compound & space group & case & theory & remark & largest single-site spin moment (m$_{max}$) [μ_B] & measured \\
\hline
monoclinic FeAsO$_4$ & - & - & OFR2 & not the ground state & 3.988 & ordered moment 4.01 μB (for Fe, 4.2 K, time-of-flight neutron powder diffraction) \\
orthorhombic CrSbS$_3$ & No. 62 & (001) surface plane, slab thickness = 18.8 Å & HSE & - & 3.010 & - \\